Simulation summary

rVV10 gives an ultrathin sheet of monoclinic GaAgP2S6 [C2, monoclinic] (2 monolayers) an electron affinity of 5.01 eV. sX-LDA predicts that a (100)-oriented surface of monoclinic Ag3CsSe2 [C2/m, monoclinic] (film 15.2 angstroms in thickness) has a calculated band gap of 0.79 eV. r²SCAN+SOC gives yttrium-site lanthanum (14-fold site) in rhombohedral AlZn2Y4Mg [R-3m, rhombohedral] (substitution level 1/16) (remark: doubtful: it includes the strain energy of another functional's geometry) a substitution energy of 0.29 eV. DFT (PBEsol) gives gallium-site nickel (3-fold site) in tetragonal Ga3Fe [P42/mnm, tetragonal] (substitution level 1/24) (remark: doubtful: the moment doesn't fit the electron count, so bands are partly filled on this k-mesh) a net spin moment of the cell of 0.752 μB and a largest spin moment on one atom of 0.661 μB. r²SCAN+D3(BJ) gives monoclinic MoTaSe4 [Cm, monoclinic] a density of states within about 0.4 eV of the Fermi level of 0.266 states/eV per atom. DFT (LDA) gives selenium-site iodine (site 1 of 2) in monoclinic TaSe2 [Cm, monoclinic] (substitution level 1/24) a density of states within about 0.4 eV of the Fermi level of 0.565 states/eV per atom. HISS predicts that a (100)-oriented surface of tetragonal CuRu4Nb3 [I4/mmm, tetragonal] (film 11.0 angstroms in thickness) (remark: doubtful: it includes the strain energy of another functional's geometry) has a surface energy of 2.93 J/m². DFT (PBEsol) predicts that yttrium-site zirconium in tetragonal Pt9Y2Sb [P4/mmm, tetragonal] (substitution level 1/4) has a substitution energy of -0.33 eV. DFT (r2SCAN) gives Ag2SnFCl5 [I4mm] (remark: doubtful: it relaxed to a cell whose proportions differ from the given one's by over 8%) a hole mass (harmonic mean over directions) of 0.620 m_e. When undoped SiC (2H, P63mc) is measured, the band gap is 3.2 eV. hybrid DFT (HSE06) gives Re substituting for Si in 2H-SiC [P63mc] (1 in 36) (remark: doubtful) a calculated widest gap near the Fermi level of 0.828 eV. DFT (r2SCAN) predicts that a (100)-oriented surface of tetragonal BiCoLa3 [I4/mcm, tetragonal] (film 11.2 angstroms in thickness) has a density of states within about 0.2 eV of the Fermi level of 0.730 states/eV per atom. DFT (r2SCAN) predicts that fluorine-site oxygen in trigonal NbRb2F6 [P-3m1, trigonal] (O doping level: 16.7%) (remark: doubtful) has a lattice constant a of 6.026 Å, a lattice constant c of 4.804 Å, a mean distance from the doped site to its nearest neighbour of 1.752 Å and a change in volume per atom of 1.142 %. hybrid DFT (HSE06) predicts that triclinic Ga3In4As7 [P1, triclinic] has a calculated widest gap near the Fermi level of 0.605 eV and a calculated gap between filled and empty levels of 0.605 eV. DFT (LDA) predicts that an ultrathin sheet of rhombohedral Ti2PS2 [R-3m, rhombohedral] (1 ML) has a work function of 5.82 eV. TM gives a (100)-oriented surface of orthorhombic GaIn4P4As [Imm2, orthorhombic] (film 6.2 angstroms in thickness) (remark: doubtful: it includes the strain energy of another functional's geometry) a surface energy of 0.73 J/m². DFT (PBEsol) gives a neutral lithium interstitial in orthorhombic BeB2C2 [Pmmn, orthorhombic] (40-atom supercell, elemental reference states) a formation energy of -0.08 eV. PBEsol+DMFT gives the (10-10) surface of ScRuIn [P-62m] (10.9 Å film) a largest lasting moment of a d shell in the paramagnet of 0.117 μB, a largest instantaneous moment of a d shell of 1.487 μB and a mass enhancement of the quasiparticles of 1.096. hybrid DFT (HSE06) predicts that a neutral gold monovacancy (site 3 of 3) in tetragonal GaAu4La2Si3 [P-4m2, tetragonal] (30-atom supercell, elemental reference states) (remark: doubtful: it includes the strain energy of another functional's geometry) has a formation energy of 1.76 eV. DFT (r2SCAN) gives hexagonal Ag3Pt2La [P6/mmm, hexagonal] a lattice constant a of 5.454 Å and a lattice constant c of 4.637 Å. DFT (LDA) predicts that a (10-10)-oriented surface of hexagonal Al2Cu3Ti [P63/mmc, hexagonal] (film 10.6 angstroms in thickness) (remark: doubtful: it includes the strain energy of another functional's geometry) has a surface energy of 2.14 J/m². DFT (r2SCAN) predicts that monoclinic K6H4ClF [C2/m, monoclinic] has a bulk modulus of 17 GPa. DFT (r2SCAN) predicts that WCo [P-1] has a lattice constant a of 2.639 Å, a lattice constant b of 4.265 Å, a lattice constant c of 4.553 Å, a density of 15.73 g/cm³, a mean distance to the nearest neighbour of 2.574 Å and a mean distance from Co to its 12 nearest neighbours of 2.621 Å. hybrid DFT (HSE06) gives platinum-site silver (next to 5 Al and 7 Pt) in orthorhombic Al3Pt5 [Pbam, orthorhombic] (substitution level 1/20) a density of states within about 0.4 eV of the Fermi level of 0.247 states/eV per atom. DFT (r2SCAN) predicts that a neutral nitrogen monovacancy in Fischer's salt (CoK3N6O12) (44-atom supercell, elemental reference states) has a formation energy of 1.19 eV. DFT (r2SCAN) gives monoclinic Al2Li2SeTe3 [C2, monoclinic] a volume of 28.3 Å³ per atom. hybrid DFT (HSE06) gives the (100) surface of YSc4N5 [I4/m] (14.4 Å film) an electron affinity of 2.73 eV. hybrid DFT (HSE06) predicts that a (010)-oriented surface of orthorhombic MoZrGe [Pnma, orthorhombic] (film 7.1 angstroms in thickness) (remark: doubtful: it includes the strain energy of another functional's geometry) has a surface energy of 2.44 J/m². hybrid DFT (HSE06) gives the (110) surface of MnFe2CoNi2 [P4mm] (6.9 Å film) (remark: doubtful: it includes the strain energy of another functional's geometry) a surface energy of 1.07 J/m². r²SCAN+D3(BJ)-ATM predicts that the (100) surface of Sr3Al2SnGe [Imm2] (4.3 Å film) has a density of states within about 0.2 eV of the Fermi level of 0.875 states/eV per atom. In experiments on undoped Hf3N4 (I-43d), the band gap is 1.8 eV (at an unstated temperature, by x-ray absorption and emission). DSH predicts that hafnium-site manganese in cubic Hf3N4 (Mn doping level: 16.7%) has a calculated widest gap near the Fermi level of 0.576 eV, a calculated gap between filled and empty levels of 0.576 eV, a net spin moment of the cell of 3 μB and a largest spin moment on one atom of 3.654 μB. DFT (PBEsol) gives a neutral silicon-on-iron antisite in cubic Fe8Mn3Si5 [Pm-3m, cubic] (32-site supercell) a density of states within about 0.4 eV of the Fermi level of 0.652 states/eV per atom, a spin polarisation near the Fermi level of 76.40 %, a net spin moment of the cell of 20 μB and a largest spin moment on one atom of 2.526 μB. DFT (LDA) gives zinc-site lead in Al2ZnO4 spinel (substitution level 1/4) (remark: doubtful: it includes the strain energy of another functional's geometry) a substitution energy of 3.76 eV.